First-principles data

C6H7NBrCl (space group No. 29); HSE06; calculated min. direct gap 5.10 eV; calculated band-gap energy (incl. SOC) 4.98 eV
As1 Sn2 Ti6(11-21) slab (space group No. 189); r2SCAN (remark: on the TiSn side of (11−21), with the saddle 0.81 eV below the gas); ΔE‡_diss from H2O(g) (r²SCAN) 0.00 eV
Ca1 Ga1 N1 (space group No. 129); PBEsol; V/N 15.5 Å3/atom [measured: volume = 16.05 Å³/atom (diffraction)]
cubic Cs2AgBiCl6(110) slab; the study of adsorption in HSE06+D4 (starting from r²SCAN+rVV10's structures); CO adsorption energy (HSE06+D4) -0.362 eV
BaIrIn4 (space group Pmma); r2SCAN; total magnetic moment per atom 0.00 μB/atom
Ga2 La1 Li3 (space group No. 12); r²SCAN+rVV10; G 17 GPa; Young's modulus 45 GPa
Ni1 O28 Ti4 V7 (space group No. 146); HSEsol; formation enthalpy -2.45 eV/atom
In4 O8 Si1 (space group No. 12); r2SCAN; V/N 13.0 Å3/atom
Co2 Ga4 Mn1(112) slab (space group No. 123); r2SCAN (remark: on (112), next to Co and Ga); adsorption energy ΔE_ads of H2 dissociated into neighboring fragments, calculated with r2SCAN -0.78 eV
Mg3V2O8 (space group Cmce); derived from HSE06, and from the study of self-trapping (r²SCAN, with the carrier's self-interaction removed), with any spin-orbit correction; calculated bandgap with any SOC correction, minus the depth of the electron polaron level 3.23 eV
Ga1 Hf4 N2 (space group No. 63); PBEsol; total magnetic moment per atom 0.00 μB/atom
Ho1 Pd5 Si1(100) slab (space group No. 123); r2SCAN; E_surf 1.80 J/m^2
Al2 Cr2 Fe1 Mn1 (space group No. 99); r2SCAN; total magnetic moment per atom 0.00 μB/atom
As2 O5 (space group No. 15), no spin; r2SCAN; formation enthalpy -1.13 eV/atom [measured: As2 O5 (P212121): formation enthalpy = -221.1 kcal/mol, or -1.37 eV/atom (298 K)]
Ba4Cu2O7 (space group Cmmm); HSE06; calculated bandgap 1.99 eV
TiW3B4 (space group Amm2), (001) surface; r2SCAN; E_surf 3.11 J/m^2
defect chalcopyrite CdIn2Te4(103) slab; r²SCAN+rVV10; E_surf 0.51 J/m^2
Cs1 Nd1 S2 (space group No. 166); r²SCAN+rVV10; density 4.59 g/cm³; E_compound − E_competing phases -142 meV per atom
Cu3 Th2 (space group No. 63); r2SCAN; V/N 20.7 Å3/atom
Ag2 C2 O6 Zn1 (space group No. 148); r2SCAN; density 5.46 g/cm³; E_compound − E_competing phases 35 meV per atom; energy of cohesion 4.73 eV/atom
BaCuTe2 (space group P4/nmm), (113) surface; r²SCAN+rVV10; WF 4.61 eV
Ca6Al2O (space group C2/m), (31-1) surface; r²SCAN+rVV10; E_surf 0.69 J/m^2
Na1 Se2 Y1 (space group No. 166); HSE06; calculated bandgap 2.67 eV
B2 TiRe; r2SCAN; V/N 14.9 Å3/atom [measured: volume = 15.16 Å³/atom (diffraction)]
Ge1 Rh2 Zn1 (space group No. 225); r2SCAN; total magnetic moment per atom 0.00 μB/atom
Ag8 Ga8 S8 Se7 Te1(2-10) slab (space group No. 1); r2SCAN; E_surf 0.39 J/m^2
Se1 Sn3(101) slab (space group No. 25); RPBE; E_surf 0.16 J/m^2
Al1 Sc4 Tl1(0001) slab (space group No. 187); PBEsol; E_surf 1.40 J/m^2
Ga7 Li1 Sr2(011) slab (space group No. 21); RPBE (remark: relaxed again to a volume 8% larger than its try's); ΔE_H (RPBE) -0.29 eV
chalcopyrite LiGaTe2 (space group I-42d), face: (2 1 1); r2SCAN; Wulff-shape surface energy Σγ_hkl A_hkl/ΣA_hkl 0.35 J/m^2; proportion of the equilibrium particle surface occupied by the dominant facet type 47 %; flatness of the equilibrium crystal shape 1; Wulff shape elongation 1.09; sphericity Ψ of the equilibrium particle shape 0.93; E_form (5 nm NP) -0.660 eV/atom
BaSb2Se4 (space group P21/c); HSE06; calculated bandgap 1.73 eV
Ba3 Ni1 O4 (space group No. 148); a search for hops corrected in HSE06 (with a learned potential, which alone relaxed some or all structures) (remark: here with no correction for the supercell's size); V_O hopping barrier E_mig for the easiest percolating pathway at the HSE06 level 1.27 eV